Simulation summary

lisitsynite (KBSi2O6)
functional: PBEsol
volume: 12.3 Å³ per atom
observed: volume = 12.23 Å³/atom (diffraction)

BaSrNbTiO6 (space group P4mm), -2.4% biaxial strain in the (001) plane
functional: PBEsol
strain normal to the (001) plane: 1.516 %

TaW3Ge2Si6 (space group Cm)
functional: WC
density of states within about 0.4 eV of the Fermi level: 0.244 states/eV per atom

NbMn2Al (space group Fm-3m)
functional: SevenNet-l3i5 (machine-learned potential)
volume: 13.6 Å³ per atom